Computed values

## MgNi2In (space group I4/mmm)
DFT (PBEsol) results
V/N: 14.2 Å³ per atom

## pyrite-type TiO2 (space group Pa-3)
DFT (PBEsol) results
V/N: 9.5 Å³ per atom
lab value: TiO2 (P42/mnm): volume = 10.41 Å³/atom (diffraction)

## AgCu (space group R-3m)
r2SCAN meta-GGA results
V/N: 14.6 Å³ per atom

## ordered Sn0.6Si0.4 (space group Cm)
r2SCAN meta-GGA results
V/N: 28.7 Å³ per atom

## ordered Si0.25Ge0.75 (space group P-4m2)
DFT (PBE) results
V/N: 22.8 Å³ per atom

## 1T-NiTe2 (space group P-3m1)
PET-OMat-S (machine-learned potential) results
V/N: 22.8 Å³ per atom
lab value: volume = 22.94 Å³/atom (diffraction)

## rock-salt HfC (space group Fm-3m)
DFT (PBE) results
V/N: 12.3 Å³ per atom

## ordered Hf0.8Zr0.2S2 (space group C2/m)
PBE+D3(BJ) results
V/N: 21.7 Å³ per atom

## W4SeS7 (space group R3m)
PBE+D3(BJ) results
V/N: 17.7 Å³ per atom

## NaMoSO (space group R3m)
DFT (PBEsol) results
V/N: 13.4 Å³ per atom

## ordered CdAl0.5Ga1.5Se4 (space group C2)
PET-OMat-S+D3(BJ) (machine-learned potential) results
V/N: 25.5 Å³ per atom

## RhIrO4 (space group Cmmm)
SevenNet-0 (machine-learned potential) results
V/N: 10.9 Å³ per atom